Simulation summary

## tetragonal ordered Mg0.2Zn0.8O (space group I-4m2, tetragonal)
PBE0-1/3+SOC results
cell volume per atom: 11.8 Å³/atom

## BeCd3Te4 (space group I-42m)
HSE06 results
cell volume per atom: 31.5 Å³/atom

## orthorhombic TiIrRhPt (space group Pmmm, orthorhombic), +3% uniaxial strain parallel to [100]
HSE06 results
cell volume per atom: 14.3 Å³/atom

## IrRhPt10 (space group I4/mmm), +1.5% biaxial strain in the (001) plane
PBEsol results
cell volume per atom: 15.0 Å³/atom

## cubic Ba3AsCl3 (space group Pm-3m, cubic)
N12 results
cell volume per atom: 37.4 Å³/atom

## AlB2-type ZrB2
MACE-MPA-0 (machine-learned potential) results
cell volume per atom: 10.4 Å³/atom
experiment: volume = 10.18 Å³/atom (diffraction)

## rhombohedral LaNi2Ga (space group R-3m, rhombohedral)
rev-vdW-DF2 results
cell volume per atom: 18.0 Å³/atom

## orthorhombic Cu2GeSe3 (space group Cmc2_1, orthorhombic)
PET-MAD-S 1.6 (machine-learned potential) results
cell volume per atom: 21.6 Å³/atom
experiment: Cu2GeSe3 (Cc): volume = 21.48 Å³/atom (293 K, diffraction)